First-principles data

[DFT (PBEsol)] Zr3TiS8 in Amm2, #38 (remark: doubtful: it includes the strain energy of another functional's geometry): ΔEf = -1.29 eV atom⁻¹
[RPBE] Co2PtSi6 in Immm, #71 (remark: doubtful: it includes the strain energy of another functional's geometry): ΔEf = -0.40 eV atom⁻¹
[DFT (LDA)] GeBiSbTe4 in R3m, #160: ΔEf = -0.12 eV atom⁻¹
[PET-OMAD-S (machine-learned potential)] In6Al2N7As in Cm, #8: ΔEf = -0.20 eV atom⁻¹
[SevenNet-0 (machine-learned potential)] MnS in P63/mmc: ΔEf = -0.52 eV atom⁻¹; vs experiment: MnS (α, Fm-3m): formation enthalpy = -51.2 kcal/mol (298 K)
[vdW-DF-cx] PbSnSSe in R3m, #160: ΔEf = -0.66 eV atom⁻¹
[WC] Ti3Bi in P63/mmc (remark: doubtful: it includes the strain energy of another functional's geometry): ΔEf = -0.12 eV atom⁻¹
[DFT (r2SCAN)] Sr2SnZrO6 in P4/mmm, #123: ΔEf = -3.01 eV atom⁻¹
[DFT (r2SCAN)] SbNbO4 in Cmmm, #65: ΔEf = -2.05 eV atom⁻¹
[PET-OMat-S (machine-learned potential)] FeSi in F-43m, #216: ΔEf = 0.71 eV atom⁻¹; vs experiment: FeSi (P213): formation enthalpy = -78.6 kJ/mol (298 K, calorimetry by Jounel et al.)
[DFT (PBEsol)] LaIr3 in R-3m, #166: ΔEf = -0.49 eV atom⁻¹
[DFT (PBE)] Mg2Zn3S3Se2 in R3m, #160: ΔEf = -0.97 eV atom⁻¹
[DFT (PBE)] Hf5ZrN6 in P4/mmm, #123 (remark: doubtful: it includes the strain energy of another functional's geometry): ΔEf = -1.81 eV atom⁻¹
[DFT (PBE)] Ga6InSb7 in R3m, #160: ΔEf = -0.15 eV atom⁻¹
[DFT (PBE)] Ni2AgSn in F-43m, #216: ΔEf = 0.09 eV atom⁻¹
[DFT (r2SCAN)] CoNiGeSi in Pm, #6 (remark: doubtful: it includes the strain energy of another functional's geometry): ΔEf = -0.30 eV atom⁻¹